DFT results

According to HSE06@PBE, the (100) facet of N-melilite (Y₂Si₃N₄O₃) (11.5 Å thick) has a VBM depth below vacuum of 5.36 eV.
At the DFT-PBE level, the (100) facet of In₅P₄As (Imm2) (8.5 Å thick) shows a VBM depth below vacuum of 5.16 eV.
At the DFT-PBEsol level, the (112̄0) facet of CdPbSSe (R3m) (6.1 Å thick) shows a VBM depth below vacuum of 5.20 eV.
According to DFT-PBE, a two-dimensional (2D) nanosheet of yttrium oxyiodide has a VBM depth below vacuum of 6.22 eV.
According to DFT-r2SCAN, the (101) facet of platinum(II) sulfide (P4₂/mmc) (12.1 Å thick) has a VBM depth below vacuum of 5.59 eV.
According to DFT-PBE, the (112̄0) facet of Pb₂SeTe (R3̄m) (9.0 Å thick) has a VBM depth below vacuum of 4.78 eV.
Measurements on MoS2 (2H monolayer, P63/mmc) find an ionisation energy of 6.02 eV (monolayer, UPS). At the HSE06@PBE level, a two-dimensional (2D) nanosheet of rhombohedral molybdenum disulphide (1-layer-thick film) (remark: doubtful: the step to a band edge, which was taken from another method's bands, may not hold here) shows a VBM depth below vacuum of 6.11 eV.
According to HSE06@PBE, the (001) facet of cristobalite-type germania (P4₁2₁2) (9.1 Å thick) has a VBM depth below vacuum of 9.53 eV.
At the DFT-r2SCAN level, the (112̄0) facet of magnesium tin nitride (R3m) (10.1 Å thick) shows a VBM depth below vacuum of 5.08 eV.
According to PW91, the (0001) facet of 4H-germanium (d_slab = 6.7 Å, hydrogen termination) has a VBM depth below vacuum of 4.72 eV.
According to B3LYP, the (100) facet of Cs₂TiBrICl₄ (I4mm) (14.8 Å thick) has a VBM depth below vacuum of 6.89 eV.
At the DFT (LDA) level, a two-dimensional (2D) nanosheet of Hf₃ZrSe₈ (hafnium zirconium selenide) (C2/m) (number of layers: 2) shows a VBM depth below vacuum of 5.75 eV.